Computed values

PET-OMat-S (machine-learned potential) gives MnRuTi2 (space group Fm-3m, no. 225) a cell volume per atom of 14.0 A^3/atom.
r²SCAN predicts that S3SbY4 (space group Cmmm, no. 65) has a cell volume per atom of 23.3 A^3/atom.
r²SCAN gives AsBNb2 (space group P6_3/mmc, no. 194) a cell volume per atom of 14.9 A^3/atom.
As measured, Zn2SiO4 (Imma) has a volume of 9.90 Å³/atom (diffraction). PBEsol gives zinc silicate-V (space group Imma, no. 74) a cell volume per atom of 9.9 A^3/atom.
r²SCAN predicts that Zr3CuZn2 (space group P4/mmm) has a cell volume per atom of 18.0 A^3/atom.
PBEsol gives Al3AsN2 (space group P3m1, no. 156) a cell volume per atom of 13.5 A^3/atom.
HSE06 gives SiSn9 (space group R3m, no. 160) a cell volume per atom of 33.5 A^3/atom.
When GaP (F-43m) at ambient pressure is measured, the volume is 20.24 Å³/atom (diffraction). r²SCAN gives wurtzite gallium phosphide (space group P6_3mc, no. 186) (pressurized to 0.5 GPa) a cell volume per atom of 20.1 A^3/atom.
GFN1-xTB (tight binding) predicts that Al2As3In3P2 (space group R3m, no. 160) (+0.5% (0001) biaxial strain) has a cell volume per atom of 24.8 A^3/atom.
PBEsol predicts that F6NaOs (space group R-3m, no. 166) has a cell volume per atom of 14.0 A^3/atom.
HSE06 gives NiRhZnZr (space group F-43m, no. 216) a cell volume per atom of 14.8 A^3/atom.
PET-MAD-S 1.6 (machine-learned potential) predicts that chalcopyrite CuTe2Tl (-1.5% (001) biaxial strain) has a cell volume per atom of 31.0 A^3/atom.